First-principles data

Calculations on FeIr3 [P4/mmm] (+2.4% biaxial strain in the (110) plane) with AM05 yield a total magnetic moment per atom of 0.00 μB/atom.
Calculations on tetragonal AlGa2PAs2 [No. 119] (+1% uniaxial strain along [100]) with r2SCAN meta-GGA yield a frequency of the lowest Γ-point optical mode (negative values denote imaginary frequencies) of 88.54 cm^-1, an ε∞ (isotropic average) of 9.658 and a long-wavelength index of refraction (isotropic average) of 3.108.
With r2SCAN meta-GGA, we obtain for NbPt3 [Pm-3m] (+1% biaxial strain in the (001) plane, other dimensions held) a frequency of the lowest Γ-point optical mode (negative values denote imaginary frequencies) of 92.09 cm^-1.
With B1WC, we obtain for Al2PSb [R3m] (at 2 GPa) a calculated smallest valence-to-conduction band gap at the same k-point of 1.419 eV.
Calculations on rhombohedral AuMnS2 [No. 166] with DFT (PBEsol) yield a total magnetic moment per atom of 0.50 μB/atom.
With SevenNet-l3i5 (machine-learned potential), we obtain for Hg2OS [Cm] an enthalpy of formation of -0.13 eV per atom.
Calculations on monoclinic CaFeOS [No. 4] with r2SCAN meta-GGA yield a calculated VBM–CBM gap of 1.12 eV. Measurements on CaFeOS (polar hexagonal layered, CaZnOS type, P63mc) find a band gap of 1.43 eV (powder, diffuse reflectance UV-visible spectroscopy).
With vdW-DF3-opt2, we obtain for monoclinic AgBrCl [No. 11] an electronic density of states near the Fermi level (within about 0.2 eV) of 0.713 states/eV per atom.
With DFT (PBEsol), we obtain for Ga4PAs2Sb [Amm2] a Debye temperature derived from elastic moduli of 323.1 K.
With MACE-MPA-0 (machine-learned potential), we obtain for trigonal LaGeTaO6 [No. 163] an enthalpy of formation of -2.86 eV per atom.
With DFT-LDA, we obtain for tetragonal Ga2At3 [No. 141] (+0.75% biaxial strain in the (110) plane) a frequency of the lowest Γ-point optical mode (negative values denote imaginary frequencies) of -40.09 cm^-1.
Calculations on monoclinic AlGa3N3As [No. 8] with MS-B86bl yield an electronic density of states near the Fermi level (within about 0.2 eV) of 0.072 states/eV per atom.